According to LAK, fcc Cu has a density of states within about 0.2 eV of the Fermi energy of 0.290 states/eV per atom, a Fermi-surface average of v_F of 11.46 10⁵ m/s, a G_VRH of 53.70 GPa, a Young's modulus E in the Hill approximation of 143.1 GPa, an elastic stiffness c11 of 171.7 GPa and an elastic stiffness c12 of 127.8 GPa. In the lab, Cu (Fm-3m) shows a shear modulus of 48 GPa (polycrystal, 293 K), a Young's modulus of 130 GPa (fcc), a C11 of 170 GPa (fcc, single crystal, listed beside 0 K calculations) and a C12 of 122 GPa (cubic, 298 K). According to SevenNet-l3i5 (machine-learned potential), Nb8C5 (space group R-3m) has a volume of 13.6 Å³/atom. At the GGA-PBEsol level, GaAl3N4 (space group P-4m2) (-3.6% biaxial strain in the (110) plane, other dimensions held) shows a softest optical mode frequency at q = 0 (negative if unstable) of 184.4 cm^-1. At the LDA level, δ-ZrH2 (space group Fm-3m) (remark: doubtful: the cell is unstable against strain in DFT) shows an elastic stiffness c11 of 100.4 GPa, an elastic stiffness c12 of 172.9 GPa and an elastic stiffness c44 of -34.15 GPa. At the MACE-MPA-0 (machine-learned potential) level, TaZrCu (space group I4mm) shows a G_VRH of 30.53 GPa, a Young's modulus E in the Hill approximation of 84.50 GPa, an elastic stiffness c11 of 166.9 GPa, an elastic stiffness c12 of 83.81 GPa, an elastic stiffness c13 of 111.7 GPa and an elastic stiffness c33 of 143.7 GPa. According to GGA-PBEsol, Be2Cd2Se3Te (space group P3m1) has a hole effective mass (harmonic mean over directions) of 0.308 m_e, a G_VRH of 22.07 GPa, a Young's modulus E in the Hill approximation of 58.62 GPa, an elastic stiffness c11 of 80.93 GPa and an elastic stiffness c12 of 38.85 GPa. According to HSE06@PBE, Hf3GeSi2N8 (space group Pm) has a calculated minimum vertical band gap of 3.212 eV. At the r²SCAN level, AuFeF4 (space group I4/mcm) shows a magnetic moment of 0.00 μB/atom. At the HSE level, Ti3GeO8 (space group P2/m) shows a calculated energy band gap of 3.14 eV. At the MACE-MPA-0 (machine-learned potential) level, the hafnium titanium nitride HfTi4N5 (space group Immm) (at 4 GPa) shows a volume of 9.9 Å³/atom. At the r²SCAN level, the niobium molybdenum nitride NbMo3N4 (space group P-6m2) (+1% biaxial strain in the (0001) plane, other dimensions held) (remark: doubtful: the average over energy may be far from the value at the Fermi level itself, and can even change the other way) shows a density of states within about 0.4 eV of the Fermi energy of 0.451 states/eV per atom. At the GGA-PBE level, the lead cadmium sulfide Pb2CdS3 (space group P-3m1) (remark: doubtful) shows an effective mass of electrons of 0.19 m_e. According to GGA-PBE, GeSi2O6 (space group C222) (+1.5% uniaxial strain along [010]) (remark: doubtful) has a hole effective mass (harmonic mean over directions) of 2.832 m_e. According to r²SCAN+D3(BJ), In4Ga4SSe7 (space group Pm) (-2.4% uniaxial strain along [010]) has a distance from In to its farthest first-shell neighbor of 2.616 Å and an average strain perpendicular to the loading direction of 0.590 %. At the LDA level, the tin magnesium oxide SnMgO2 (space group P4mm) shows a volume of 16.7 Å³/atom. According to rigid-ion Morse (force field), Mg3ZnO4 (space group P4/mmm) (at 10 GPa) has a softest optical mode frequency at q = 0 (negative if unstable) of 152.8 cm^-1. At the HSE06@PBE level, SnGeO4 (space group Cmmm) (-0.75% uniaxial strain along [010]) shows a calculated energy band gap of 2.38 eV. According to HSE, HfZrTi2O8 (space group Pm) has a calculated energy band gap of 4.95 eV. At the PBE0@PBE level, the gallium aluminum antimonide GaAlSb2 (space group Cm) (+1.6% uniaxial strain along [001]) shows a calculated minimum vertical band gap of 1.550 eV. According to GLLB-SC, CsNbF6 (space group R-3) (-1.5% uniaxial strain along [0001], other dimensions held) has a calculated minimum vertical band gap of 9.140 eV. According to LDA, ScTe (space group P63/mmc) (+3% uniaxial strain along [0001]) has an E_strain of 3.598 meV atom⁻¹ and a stress along the uniaxial loading direction (positive for tension) of 1.730 GPa. According to HSE06@PBE, a 2D sheet of lead selenide PbSe has an ionization potential of 4.59 eV. At the MEAM (force field) level, B2 NiAl shows a bulk elastic modulus of 159 GPa. Experimentally, it has a bulk modulus of 166 GPa. According to r²SCAN, TiHfCN (space group R3m) (+3% uniaxial strain along [0001], other dimensions held) has a density of states within about 0.2 eV of the Fermi energy of 0.307 states/eV per atom, a Fermi-surface average of v_F of 6.585 10⁵ m/s, an E_strain of 15.15 meV atom⁻¹ and a stress along the uniaxial loading direction (positive for tension) of 14.48 GPa. According to HSE06@PBE, zinc-blende BP (space group F-43m) (-1.5% uniaxial strain along [111]) has a calculated energy band gap of 1.84 eV. In experiments on unstrained BP (F-43m), the band gap is 2.0 eV (300 K). According to GGA-PBEsol, Ga2GeSiO7 (space group Cm) has an enthalpy of formation of -2.07 eV atom⁻¹. According to PBE+U, the barium strontium vanadium oxide Ba3SrV2O9 (space group P6_3/mmc) has a magnetic moment of 0.00 μB/atom. At the GGA-PBEsol level, intermetallic InIr (space group Pm-3m) (remark: doubtful: the cell is unstable against strain in DFT) shows an elastic stiffness c11 of 167.7 GPa, an elastic stiffness c12 of 217.3 GPa and an elastic stiffness c44 of 93.01 GPa. At the PET-OMat-S (machine-learned potential) level, the iridium molybdenum oxide IrMoO5 (space group Amm2) (-0.8% biaxial strain in the (001) plane) shows a volume of 13.2 Å³/atom. At the r²SCAN level, SrCaRu2O6 (space group I-42m) (-2% uniaxial strain along [100]) shows a volume of 11.7 Å³/atom. At the PET-OMAD-S (machine-learned potential) level, Si5C4Ge (space group R3m) shows an enthalpy of formation of -0.03 eV atom⁻¹. At the HSEsol level, Na4TiP2O9 (space group Cmme) (+2% uniaxial strain along [001]) shows a calculated energy band gap of 4.51 eV.